We ran r2SCAN+U, harmonic on spinel CdCr<sub>2</sub>O<sub>4</sub> in Fd-3m (remark: without LO-TO splitting) and found that its top optical phonon is 692 cm⁻¹. As measured, CdCr2O4 (Fd-3m) has a highest zone-centre phonon of 647 cm⁻¹ (cubic spinel, single crystal, 290 K, Raman scattering).

We ran B3LYP on Cu<sub>3</sub>SbSe<sub>4</sub> in I-42m and found that its isotropic shear modulus is 25.7 GPa, its isotropic Young's modulus is 66.0 GPa, its isotropic Poisson's ratio is 0.283, its elastic constant C11 is 71.3 GPa, its elastic constant C12 is 40.0 GPa and its elastic constant C13 is 40.3 GPa. When Cu3SbSe4 (I-42m) is measured, the shear modulus is 19 GPa (298 K), the Young's modulus is 53 GPa (298 K) and the Poisson's ratio is 0.3 (polycrystal, 96.6% dense, 295 K, from measured sound velocities).

When Cr<sub>2</sub>GaC in P6<sub>3</sub>/mmc is calculated with BLYP (remark: in its own antiferromagnetic order), the net moment is 0.0 μB per atom.

When K<sub>2</sub>B<sub>4</sub>O<sub>7</sub> in P-1 is calculated with AM05, the calculated band gap is 5.0 eV.

When Ni<sub>3</sub>TeO<sub>6</sub> in R3 is calculated with LAK, the spin moment of Ni is 1.68 μB. Measurements on it find an ordered moment of 2.03 μB (for Ni, neutron powder diffraction).

We ran AM05 on A15 Mo3Si in Pm-3n and found that its energy of formation is -0.4 eV per atom. In experiments on Mo3Si (Pm-3n), the formation enthalpy is -113 kJ/mol.

We ran revPBE on orthorhombic CuGeO<sub>3</sub> (remark: it relaxed far from the starting structure) and found that its energy of formation is -1.1 eV per atom.

We ran vdW-DF-cx on dhcp La and found that its net moment is 0.0 μB per atom.

When Sn2Ta2O7 in Fd-3m is calculated with r2SCAN, the cohesive energy is 6.21 eV per atom.

We ran HSE06 with spin-orbit coupling on beta-AgI (using the r2SCAN-rVV10 relaxed structure) and found that its calculated band gap is 2.2 eV. In the lab, it shows a band gap of 2.8 eV (wurtzite, 300 K).

When CaTi2O4-type MgCr<sub>2</sub>O<sub>4</sub> is calculated with BLYP, the volume is 10 Å³ per atom. In experiments on MgCr2O4 (Fd-3m), the volume is 10.33 Å³/atom (diffraction).

We ran revPBE+D3 on KYbSiS4 in P21 and found that its spin moment of Yb is 0.56 μB.